Simulation summary

Q: What does DFT-PBEsol give for AsInPSb [No. 25]?
A: The volume is 22.3 Å³ per atom.

Task: estimate the vdW-DF-cx result for O4VW [No. 14] (FM ordering) (remark: doubtful).
Answer: volume 10.5 Å³ per atom

When AgIn2 (I4/mcm) at ambient pressure is measured, the volume is 22.17 Å³/atom (diffraction).
Task: estimate the DFT (LDA) result for AgIn2 [No. 160] (at p = 0.5 GPa).
Answer: volume 21.1 Å³ per atom

Task: estimate the DFT-PBEsol result for HfZr3N4 [P-3m1] (at 4 GPa).
Answer: volume 11.5 Å³ per atom